DFT results

Formula; Symmetry; System; Functional; Remark; Result; expt.
tetragonal As2BeMg3O; P4/mmm; -; AM05; -; calculated band gap 0.00 eV; -
orthorhombic Cu2Rb2SeTe; Amm2; -; r²SCAN; without LO-TO splitting; highest phonon wavenumber at q = 0 (without LO–TO splitting) 315 cm^-1; -
1T-PtS2; P-3m1; -; optB88-vdW; -; average volume per atom 19.1 Å³ per atom; volume 18.26 Å³/atom (diffraction)
tetragonal AgPt2Ta; I4/mmm; -; PET-OMat-S (machine-learned potential); -; "polycrystalline shear modulus in the Voigt-Reuss-Hill approximation 76.79 GPa; isotropic Young's modulus in the Voigt–Reuss–Hill (VRH) scheme 205.9 GPa; elastic stiffness coefficient c11 271.8 GPa; elastic stiffness coefficient c12 183.2 GPa; elastic stiffness coefficient c13 177.1 GPa; elastic stiffness coefficient c33 330.2 GPa"; -
hexagonal AuN2SiTi4; P-6m2; -; PET-OMat-S (machine-learned potential); -; compression modulus 170 GPa; -
rhombohedral Ge5S4Te; R-3m; -; PET-OMat-S (machine-learned potential); -; heat of formation -0.16 eV/atom; -
orthorhombic Au4LaPd6Sr; Immm; -; GGA-PBEsol; -; average volume per atom 19.0 Å³ per atom; -
rhombohedral AsGaSZn; R3m; +2.25% equibiaxial strain in (0001); GGA-PBEsol; -; calculated lowest direct band-gap energy E_dir 0.834 eV; -